First-principles data

## rhombohedral O6PbSc2Sn in #146
MACE-MPA-0 (machine-learned potential) results
cell volume per atom: 13 Å³ per atom

## orthorhombic AuBa2Ca in #38
r2SCAN+SOC results
cell volume per atom: 44 Å³ per atom

## Cu3Au-type NiPt3
r2SCAN+rVV10 results
cell volume per atom: 14 Å³ per atom

## CsRb3S2 in P-4m2
DFT-LDA results
cell volume per atom: 37 Å³ per atom

## orthorhombic Ba2CuO3 in #71
HSE06 hybrid DFT results
cell volume per atom: 17 Å³ per atom

## 6H-CSi
PET-OMat-S (machine-learned potential) results
cell volume per atom: 10 Å³ per atom
measured: volume = 10.36 Å³/atom (6-layer polytype, diffraction)

## rhombohedral Al3AsIn4P6 in #160
DFT (PBEsol) results
cell volume per atom: 24 Å³ per atom

## Fe2Ni3Pd in P4/mmm
HSE06 hybrid DFT results
remark: doubtful: it relaxed to a cell whose proportions differ from the given one's by over 8%
cell volume per atom: 12 Å³ per atom

## tetragonal Mo2Ru in #139
DFT-LDA results
cell volume per atom: 15 Å³ per atom

## rhombohedral P2SnZn in #160
r2SCAN meta-GGA results
cell volume per atom: 23 Å³ per atom

## monoclinic As5B4Ga in #8
DFT (PBEsol) results
cell volume per atom: 15 Å³ per atom

## tetragonal AlFeMnMo in #99, (100) in-plane biaxial strain of +1.2%
HSE06 hybrid DFT results
cell volume per atom: 13 Å³ per atom

## rhombohedral AgAuBr6 in #148
WC results
remark: doubtful: it relaxed to a cell whose proportions differ from the given one's by over 8%
cell volume per atom: 26 Å³ per atom

## cubic MgNY3 in #221
DFT (PBEsol) results
cell volume per atom: 22 Å³ per atom

## monoclinic ordered Ba2Sn0.5Si0.5S4 in #6
PET-OMat-S (machine-learned potential) results
cell volume per atom: 30 Å³ per atom

## monoclinic Cl2Pb in #11, (100) in-plane biaxial strain of +1.5%
AM05 results
cell volume per atom: 30 Å³ per atom
measured: unstrained Cl2Pb (Pnma): volume = 25.91 Å³/atom (diffraction)